Y2Sc2BiTe3 in No. 65
functional: PET-MAD-S 1.6 (machine-learned potential)
ΔHf: -1.31 eV per atom

Ba3Fe2O5Te in No. 123, nitrogen at the oxygen position (site 2 of 2), 1 in 15
functional: PBEsol+DMFT
remark: not the ground state
highest long-lived on-site d-electron moment in the paramagnetic (PM) phase: 4.677 Bohr magnetons
highest instantaneous on-site magnetic moment of the d electrons: 4.709 Bohr magnetons

YFe4Ge2 in No. 136, (100) face, 3.6 Å film
functional: HSE06
magnetization M: 1.57 μB per atom

W2Mo3AlN6 in No. 156, neutral vacancy on the tungsten sublattice (site 1 of 2), 48-atom cell
functional: r²SCAN-L
electronic density of states near the Fermi level (within about 0.4 eV): 0.484 states/eV per atom

RuPd7 in No. 225, nickel at the ruthenium position, 1 in 4
functional: MACE-MPA-0 (machine-learned potential)
energy of substitution: -0.43 eV

W2Mo3, (110)-oriented film, about 9 Å thick, with Co for the outermost Mo
functional: HSE06
remark: doubtful: the result may owe much to the strain of another method's geometry
electronic density of states near the Fermi level (within about 0.2 eV): 0.475 states/eV per atom
spin polarisation of the electronic states near the Fermi level: 3.83 %
largest local spin magnetic moment μ_spin: 1.990 Bohr magnetons

NiSi in Pmmn, (110) surface, 8.8 Å film
functional: PBEsol
electronic density of states near the Fermi level (within about 0.2 eV): 0.248 states/eV per atom

GaAl2N3 in C2/m, (100) surface, 6.2 Å film
functional: HSE06
average nearest-neighbour interatomic distance: 2.018 Å
film thickness measured between the outermost atomic centers: 4.113 Å
min. internuclear distance: 1.970 Å

Zr3As2, (001)-oriented film, about 10 Å thick, with Ta for the outermost Zr
functional: HSEsol
calculated electronic band gap: 0.00 eV

Zr2ZnIn in No. 139, (100) face, 8.7 Å film
functional: BEEF-vdW
remark: doubtful: it includes the strain energy of another functional's geometry
specific surface energy: 1.44 J/m^2

Ti4RuAlN2 in No. 187, (11-20) face, 5.9 Å film
functional: r2SCAN
electronic density of states near the Fermi level (within about 0.2 eV): 0.595 states/eV per atom

Y2CoNiB2N2 in No. 115, zinc at the cobalt position, 1 in 4
functional: HSE06
electronic density of states near the Fermi level (within about 0.4 eV): 0.260 states/eV per atom

RhPtNiGa in No. 216
functional: PET-OMat-S (machine-learned potential)
G_VRH: 34.66 GPa
Young's modulus (Voigt–Reuss–Hill average): 98.19 GPa
C11: 197.4 GPa
C12: 194.9 GPa
C44: 109.5 GPa
ν_VRH: 0.416

Lu2Si2O7 in C2/m, Ge substituting for Si, 1 in 8
functional: HSE06
calculated largest gap near EF: 6.398 eV
calculated energy gap between occupied and unoccupied states: 6.398 eV
expt.: undoped Lu2Si2O7 (C2/m): optical gap 7.15 eV (10 K, exciton peak in synchrotron VUV luminescence excitation)

cubic perovskite strontium metasilicate, molybdenum at the silicon position, 1 in 8
functional: r²SCAN+D3(BJ)-ATM
total spin moment per cell: 2 Bohr magnetons

Hf3PtSe8 in No. 12, neutral hydrogen interstitial, 36-atom cell, from the pure elements
functional: SOGGA
remark: doubtful: it includes the strain energy of another functional's geometry
formation energy: 0.59 eV